First-principles data

We ran LDA on InScN$_2$ (No. 160) and found that its atomic volume is 15 Å³/atom.
We ran PET-OMAD-S (machine-learned potential) on BaSrZr$_2$O$_6$ (No. 123) (+2% (001) biaxial strain) and found that its atomic volume is 15 Å³/atom.
We ran PBEsol on WCo (No. 187) and found that its atomic volume is 13 Å³/atom.
We ran PBEsol on cubic BaTiO3 (Pm-3m) (-1% biaxial strain in the (111) plane) and found that its atomic volume is 12 Å³/atom. As measured, unstrained BaTiO3 (Pm-3m) has a volume of 12.87 Å³/atom (diffraction).